| formula | space group | system | functional | result | expt. |
|---|---|---|---|---|---|
| beta-silicon nitride | P6₃/m | - | r2SCAN+rVV10 | cell volume per atom 10.4 Å³ per atom | volume 10.39 Å³/atom (150 K, diffraction) |
| Ca₂PdSi | Amm2 | - | r2SCAN meta-GGA | cell volume per atom 24.8 Å³ per atom | - |
| Cu₂GaBS₄ | I4̄ | - | r2SCAN meta-GGA | cell volume per atom 16.2 Å³ per atom | - |
| Ba9Y2Si6O24 | R-3 | - | diffusion Monte Carlo on cohesion (with LDA's fixed nodes) | atomisation energy per atom calculated with diffusion QMC 6.33 eV per atom | - |
| YFe₂Si₂ | I4/mmm | (1 0 3) face | r2SCAN meta-GGA | surface energy γ 1.62 J m-2 | - |
| Cu₂HgGeSe₂S₂ | C2 | - | r2SCAN+rVV10 | cell volume per atom 21.2 Å³ per atom | - |
| BiSc(BO₃)₂ | R3̄ | - | r2SCAN+rVV10 | magnetic moment per atom 0.00 μ_B/atom | - |
| Ca₂AuSi₂ | C2/m | (0 0 1) face | r2SCAN meta-GGA | surface energy γ 0.91 J m-2 | - |